At the WC level, WTi2SiC4 in P3m1 shows a density of states within about 0.2 eV of the Fermi level of 0.331 states/eV per atom.
At the DFT (PBEsol) level, Ir₆CrTi in No. 187 shows a volume of 13.7 Å³/atom.
According to DFT (PBEsol), B1 InN (using the HfN cell parameters) (remark: doubtful: two programs disagree under PBEsol) has a bulk modulus of 286 GPa. In the lab, unstrained InN (Fm-3m) shows a bulk modulus of 170 GPa.
At the DFT (r2SCAN) level, Ti$_{2}$Si$_{2}$MoC$_{5}$ in P3m1 shows a lattice constant a of 3.189 Å, a lattice constant c of 13.60 Å, a density of 4.270 g/cm³ and a mean distance to the nearest neighbour of 1.944 Å.
According to hybrid DFT (HSE06), LuInO3 in R3c has a calculated band gap of 4.08 eV.
At the hybrid DFT (HSE06) level, Pt5Mn in P4/mmm (remark: not the ground state) shows a magnetic moment of 0.53 μB/atom.
According to SOGGA11, LiSr$_{2}$AgP$_{2}$ in P$\bar{6}$m2 (remark: doubtful) has a mean electronic relative permittivity of 10.05 and a long-wavelength refractive index (mean over directions) of 3.171.
According to SevenNet-l3i5 (machine-learned potential), Mg2Sc2O5 in P63/mmc has a shear modulus (Hill average) of 54.76 GPa, a Young's modulus (Hill average) of 145.3 GPa, an elastic constant C11 of 232.7 GPa, an elastic constant C12 of 143.5 GPa, an elastic constant C13 of 72.34 GPa and an elastic constant C33 of 229.0 GPa.
According to DFT (r2SCAN), CsMnCl$_{3}$ in Pm$\bar{3}$m has a calculated band gap of 3.87 eV.
According to MACE-MPA-0 (machine-learned potential), La2Ni4ZnGa3 in P-4m2 (-1.2% uniaxial strain along [110]) has a volume of 17.8 Å³/atom.
At the PET-OMAD-S (machine-learned potential) level, Ta$_{3}$GaC$_{2}$ in P6$_{3}$/mmc shows a bulk modulus of 213 GPa.
At the PET-OMat-S (machine-learned potential) level, RbKCsP in P6$_{3}$mc shows a formation energy of -0.15 eV/atom.
According to PET-OMat-S (machine-learned potential), Sn2Hg2SSeTe2 in R3m has a formation energy of -0.18 eV/atom.
According to DFT (r2SCAN), cabriite (Pd$_{2}$CuSn) (at a pressure of 4 GPa) has a volume of 15.0 Å³/atom.
At the PET-MAD-S 1.6 (machine-learned potential) level, cubic BaTiO$_{3}$ (+4.5% [001]/[110] shear strain) shows an energy relative to the unstrained cell of 10.23 meV/atom and a shear stress of 5.691 GPa.
According to r²SCAN+rVV10, C$_{14}$H$_{12}$N$_{2}$O$_{4}$ in P$\bar{1}$ (+1.6% biaxial (001) strain at constant perpendicular cell length) (remark: doubtful) has an electron effective mass of 3.39 m_e.
According to DFT (r2SCAN), dipotassium hexachlororuthenate (K₂RuCl₆) in P3̄m1 (remark: doubtful: two programs disagree under PBEsol) has a largest spin moment on one atom of 1.473 μB.
According to MACE-MPA-0 (machine-learned potential), In2CoNi9 in P4/mmm has a bulk modulus of 168 GPa.
At the MS-B86bl level, Ta$_{3}$NbCo$_{8}$Ga$_{4}$ in Pm$\bar{3}$m (antiferromagnetic order between adjacent (001) planes) shows a largest spin moment on one atom of 0.492 μB.
According to DFT (PBEsol), HgZnS$_{2}$ in R3m has a volume of 22.2 Å³/atom.
According to v2-sregTM, Sc$_{3}$As$_{2}$Se in C2/m (ordered Immm structure) has a density of states within about 0.4 eV of the Fermi level of 0.341 states/eV per atom.
According to hybrid DFT (HSE06), SnTiSe$_{4}$ in P$\bar{4}$2c (at a pressure of 3 GPa) (remark: doubtful) has a calculated smallest direct gap of 0.962 eV.
At the DFT (PBEsol) level, PbSbSe₂I in No. 12 shows a volume of 31.5 Å³/atom.
At the revTPSS level, MgHg$_{3}$Se$_{3}$Te in Amm2 shows a formation energy of -0.40 eV/atom.
According to TPSS, BaPbNCl in Pmm2 has a density of states within about 0.2 eV of the Fermi level of 0.276 states/eV per atom and a mean Fermi velocity of 3.827 10⁵ m/s.
According to DFT (r2SCAN), Co6Al in R-3 (at 3 GPa) has a density of states within about 0.2 eV of the Fermi level of 0.967 states/eV per atom, a spin polarisation near the Fermi level of -69.97 % and a largest spin moment on one atom of 1.885 μB.
At the DFT (r2SCAN) level, BaSr2Zn4 in Immm shows a volume of 30.1 Å³/atom.
At the PET-OMat-S (machine-learned potential) level, Y$_{2}$Ga$_{4}$AlInN$_{8}$ in Amm2 shows a shear modulus (Hill average) of 59.39 GPa, a Young's modulus (Hill average) of 155.8 GPa, a Poisson's ratio (Hill average) of 0.312, a longitudinal speed of sound in a polycrystal of 6.336 km/s, a transverse speed of sound in a polycrystal of 3.312 km/s and an elastic Debye temperature of 461.9 K.
According to hybrid DFT (HSE06), WRh2Co in Ama2 has a magnetic moment of 0.42 μB/atom.
At the MS2 level, HfZrNb$_{2}$Ga$_{2}$ in P4/mmm shows a calculated band gap of 0.00 eV.
According to OFR2, La5ScSb6 in C2/m has a density of states within about 0.4 eV of the Fermi level of 0.158 states/eV per atom.
At the DFT (PBEsol) level, Al$_{6}$Se$_{3}$S$_{2}$ in R$\bar{3}$m (remark: doubtful: it relaxed to a cell whose proportions differ from the given one's by over 8%) shows a calculated band gap of 0.00 eV.